{"compound": "CaSn₂ intermetallic", "space_group": "P2₁/m", "method": "r²SCAN+SOC", "volume [Å³ per atom]": 27.8}
{"compound": "Rh2Ni3", "space_group": "Immm", "system": "-1.5% biaxial strain in the (100) plane", "method": "SevenNet-l3i5 (machine-learned potential)", "volume [Å³ per atom]": 12.2}
{"compound": "indium aluminum antimonide (In₅AlSb₆)", "space_group": "P3m1", "method": "HISS", "volume [Å³ per atom]": 33.4}
{"compound": "ordered LiBeP₀.₅Sb₀.₅", "space_group": "P4mm", "method": "PET-OMAD-S (machine-learned potential)", "volume [Å³ per atom]": 15.1}
{"compound": "Ti2SnAsTe2", "space_group": "P-4m2", "method": "rVV10", "volume [Å³ per atom]": 22.2}
{"compound": "ScCuAg₂ intermetallic", "space_group": "P4mm", "method": "LDA", "volume [Å³ per atom]": 16.0}
{"compound": "Al₃Au₄Zn intermetallic", "space_group": "P4/mmm", "method": "PET-MAD-S 1.6 (machine-learned potential)", "volume [Å³ per atom]": 16.1}
{"compound": "Pt₃Ag₂Cu intermetallic", "space_group": "P3̄m1", "system": "uniaxial strain ε = -1% along [112̄0]", "method": "HSE12s", "volume [Å³ per atom]": 15.2}
{"compound": "KAgF6", "space_group": "R-3m", "system": "at 3 GPa", "method": "r2SCAN", "volume [Å³ per atom]": 13.5}
{"compound": "titanium oxide (TiO₃)", "space_group": "P6₃/mmc", "method": "LDA+U", "volume [Å³ per atom]": 14.0}
{"compound": "palladium", "space_group": "Cmcm", "method": "PBEsol", "volume [Å³ per atom]": 14.6, "experiment": "Pd (Fm-3m): volume = 14.75 Å³/atom (diffraction)"}
{"compound": "Ga3In2N4Sb", "space_group": "Imm2", "method": "PBEsol", "volume [Å³ per atom]": 16.4}
{"compound": "WNbMo4", "space_group": "P-3m1", "method": "HSE06", "volume [Å³ per atom]": 15.8}
{"compound": "thortveitite-type scandium pyrogermanate", "space_group": "C2/m", "method": "rigid-ion Morse (force field)", "volume [Å³ per atom]": 12.6}
{"compound": "Ru₃Zn intermetallic", "space_group": "Pmmm", "method": "PBEsol", "volume [Å³ per atom]": 13.3}
{"compound": "As1 F6 O2 P1", "space_group": "P1̄", "system": "external pressure of 2 GPa", "method": "HSE06+D3(BJ)", "volume [Å³ per atom]": 12.0}
{"compound": "BaLaAuGa intermetallic", "space_group": "F4̄3m", "method": "r2SCAN", "volume [Å³ per atom]": 29.6}
{"compound": "calcium nickel oxide (CaNiO₂)", "space_group": "Cmcm", "method": "r2SCAN", "remark": "doubtful", "volume [Å³ per atom]": 12.1}
{"compound": "ordered Ga₀.₅Al₀.₅N", "space_group": "Pmc2₁", "system": "under biaxial strain of -3% in the (001) plane", "method": "r2SCAN", "volume [Å³ per atom]": 10.4}
{"compound": "indium(III) sulfide", "space_group": "R3̄c", "method": "PBEsol", "volume [Å³ per atom]": 22.0, "experiment": "volume = 21.83 Å³/atom (diffraction)"}
{"compound": "cesium palladium sulfide (Cs₂PdS₂)", "space_group": "Immm", "method": "mBEEF", "volume [Å³ per atom]": 30.4}
{"compound": "zinc blende magnesium selenide", "space_group": "F4̄3m", "method": "PBEsol", "volume [Å³ per atom]": 26.2}
{"compound": "InGaAl4Te6", "space_group": "Cm", "method": "HSE06+D3(BJ)", "volume [Å³ per atom]": 29.9}
{"compound": "zirconium gallium carbide (Zr₃GaC)", "space_group": "Pm3̄m", "method": "LDA", "volume [Å³ per atom]": 17.3}